DFT results

BEEF-vdW gives Fe6InSi [R-3m] a near-Fermi-level density of states (DOS, window half-width ≈ 0.2 eV) of 0.803 states/eV per atom, a spin polarisation in the vicinity of the Fermi level of -37.26 % and a maximum spin magnetic moment on a single atom of 2.429 μB.
GAM predicts that Co2Pt2Ni3 [R3m] has a near-Fermi-level density of states (DOS, window half-width ≈ 0.2 eV) of 1.305 states/eV per atom, a spin polarisation in the vicinity of the Fermi level of -75.74 % and a maximum spin magnetic moment on a single atom of 1.947 μB.
OFR2 gives B2 IrAl [Pm-3m] (uniaxial strain ∥ [001]: +0.75%) (remark: doubtful: the average over energy may be far from the value at the Fermi level itself, and can even change the other way) a near-Fermi-level density of states (DOS, window half-width ≈ 0.2 eV) of 0.325 states/eV per atom.
GGA-PBEsol predicts that FeSi-type CrGe has a near-Fermi-level density of states (DOS, window half-width ≈ 0.2 eV) of 0.974 states/eV per atom, a spin polarisation in the vicinity of the Fermi level of 29.06 % and a maximum spin magnetic moment on a single atom of 0.772 μB.
r2SCAN+rVV10 gives In3CuAl3Ge2 [P-62m] a near-Fermi-level density of states (DOS, window half-width ≈ 0.2 eV) of 0.407 states/eV per atom.
BEEF-vdW predicts that Ti2PdNiSi4 [Pm] (-3.6% axial strain along [010] at fixed cross-section) has a near-Fermi-level density of states (DOS, window half-width ≈ 0.2 eV) of 0.403 states/eV per atom, a strain energy of 16.26 meV per atom and an axial stress under uniaxial loading (tensile positive) of -10.55 GPa.
r²SCAN predicts that Mo5Ni4 [I4/mmm] has a near-Fermi-level density of states (DOS, window half-width ≈ 0.2 eV) of 0.839 states/eV per atom.
r²SCAN gives YAgCuPb [F-43m] a near-Fermi-level density of states (DOS, window half-width ≈ 0.2 eV) of 0.325 states/eV per atom and an average Fermi velocity of 8.847 10⁵ m/s.
LDA gives PtCo2Ge4 [R-3m] a near-Fermi-level density of states (DOS, window half-width ≈ 0.2 eV) of 0.488 states/eV per atom.
HSE predicts that Sn2ZrS3Te3 [P3m1] has a near-Fermi-level density of states (DOS, window half-width ≈ 0.2 eV) of 0.129 states/eV per atom.
HSE gives Ti3MoCo2Si3 [Amm2] (-2% (001) biaxial strain) a near-Fermi-level density of states (DOS, window half-width ≈ 0.2 eV) of 0.361 states/eV per atom, a strain energy of 12.98 meV per atom and an avg. in-plane stress (+ = tension) of -8.067 GPa.
LDA gives PtVMoS6 [Cm] a near-Fermi-level density of states (DOS, window half-width ≈ 0.2 eV) of 0.345 states/eV per atom.
LDA predicts that Sr2PtCu [P63/mmc] has a near-Fermi-level density of states (DOS, window half-width ≈ 0.2 eV) of 0.677 states/eV per atom.
optB88-vdW gives L10 VRh a near-Fermi-level density of states (DOS, window half-width ≈ 0.2 eV) of 1.134 states/eV per atom and an average Fermi velocity of 4.323 10⁵ m/s.
r2SCAN+D3(BJ) gives PtNb2S4Se2 [C2/m] (+2.4% biaxial strain in the (010) plane) a near-Fermi-level density of states (DOS, window half-width ≈ 0.2 eV) of 0.173 states/eV per atom, a strain energy of 8.370 meV per atom and an avg. in-plane stress (+ = tension) of 2.607 GPa.
WC gives ZrNb2Mn [P4/mmm] (+3% uniaxial strain along [110]) a near-Fermi-level density of states (DOS, window half-width ≈ 0.2 eV) of 0.971 states/eV per atom and an average Fermi velocity of 3.507 10⁵ m/s.
GGA-PBEsol gives Ca2Pt2In [C2/c] (+0.5% (100) biaxial strain) a near-Fermi-level density of states (DOS, window half-width ≈ 0.2 eV) of 0.349 states/eV per atom, a strain energy of 0.389 meV per atom and an avg. in-plane stress (+ = tension) of 0.554 GPa.
r²SCAN gives MgCo2BiO6 [R3] (-2% (0001) biaxial strain) a near-Fermi-level density of states (DOS, window half-width ≈ 0.2 eV) of 0.376 states/eV per atom, a strain energy of 9.760 meV per atom and an avg. in-plane stress (+ = tension) of -7.663 GPa.
vdW-DF-cx+SOC predicts that RuZn [Pm-3m] has a near-Fermi-level density of states (DOS, window half-width ≈ 0.2 eV) of 1.367 states/eV per atom, a maximum spin magnetic moment on a single atom of 0.571 μB and a largest orbital moment magnitude on any atom of 0.054 μB.
WC predicts that TiVN2 [C2/m] has a near-Fermi-level density of states (DOS, window half-width ≈ 0.2 eV) of 0.368 states/eV per atom.
r2SCAN-L predicts that Hf4FeIr3 [I4/mmm] has a near-Fermi-level density of states (DOS, window half-width ≈ 0.2 eV) of 0.673 states/eV per atom, a spin polarisation in the vicinity of the Fermi level of 9.67 % and a maximum spin magnetic moment on a single atom of 1.605 μB.
GGA-PBEsol gives Mn4PtPdNi2 [Cmmm] (at 10 GPa) a near-Fermi-level density of states (DOS, window half-width ≈ 0.2 eV) of 1.321 states/eV per atom, a spin polarisation in the vicinity of the Fermi level of 36.99 %, a G_VRH of 136.2 GPa, an aggregate Young's modulus Y (VRH) of 348.6 GPa, a maximum spin magnetic moment on a single atom of 1.627 μB and a Poisson's ratio (Voigt–Reuss–Hill average) of 0.280.
rev-vdW-DF2 gives TaSi2C3 [P3m1] a near-Fermi-level density of states (DOS, window half-width ≈ 0.2 eV) of 0.448 states/eV per atom.
Measurements on CrB2 (P6/mmm) find an ordered moment of 0.5 μB (for Cr, in a cycloidal order, by neutron scattering, on a very thin sample). BLYP+SOC predicts that AlB2-type CrB2 [P6/mmm] has a near-Fermi-level density of states (DOS, window half-width ≈ 0.2 eV) of 0.863 states/eV per atom, a maximum spin magnetic moment on a single atom of 0.810 μB and a largest orbital moment magnitude on any atom of 0.014 μB.